First-principles data

crystal; symmetry; measured; functional; result
Ag2HgGeSe2S2; Pc; -; HSE06 hybrid DFT; theoretical least direct gap 1.22 eV
orthorhombic perovskite BiInO3; Pna2_1; volume 13.99 Å³/atom (diffraction); r2SCANh; volume 14 Å³/atom